Computed values

formula; symmetry; lab value; method; cell volume per atom [Å^3/atom]
tetragonal Ge2NiRu; No. 123; -; HSE06 hybrid DFT; 13.0
tetragonal Cs2HgSe2; No. 139; Cs2HgSe2 (Pbam): volume 39.83 Å³/atom (100 K, diffraction); PET-OMat-S (machine-learned potential); 49.9